DFT results

With HSE03, we obtain for paraelectric LiNbO3 a calculated smallest direct gap of 3.595 eV. Experiment gives LiNbO3 (R3c) a smallest direct gap of 4.0 eV (single crystal, 298 K, direct transition).
With DFT-r2SCAN, we obtain for 3R-CuGaO2 a calculated smallest direct gap of 2.147 eV. In the lab, CuGaO2 (Pna21) shows a band gap of 1.47 eV (powder, diffuse reflectance absorption edge).
Calculations on O3Sn2Zn (space group C2/m, no. 12) with HSE06@PBE yield a calculated smallest direct gap of 2.404 eV.
With PBE0, we obtain for GeHfO3 (space group Pm-3m, no. 221) a calculated smallest direct gap of 3.580 eV.
With DFT-PBEsol, we obtain for Hf2KO6Y (space group Amm2, no. 38) a calculated smallest direct gap of 4.409 eV.
Calculations on AlAs2Ga2P (space group I-4m2, no. 119) (+3% biaxial strain parallel to (001)) with optB88-vdW yield a calculated smallest direct gap of 0.511 eV.
With HSE06@PBE, we obtain for dolomite-type C2CdMgO6 (-0.5% biaxial strain parallel to (0001)) a calculated smallest direct gap of 6.173 eV.
Calculations on Hf3S4Se2 (space group P-3m1, no. 164) (+2.25% shear deformation between [0001] and [1-100]) with PBE+D3(BJ) (remark: doubtful: the gap is so narrow that the bands may be crossed or inverted) yield a calculated smallest direct gap of 0.911 eV.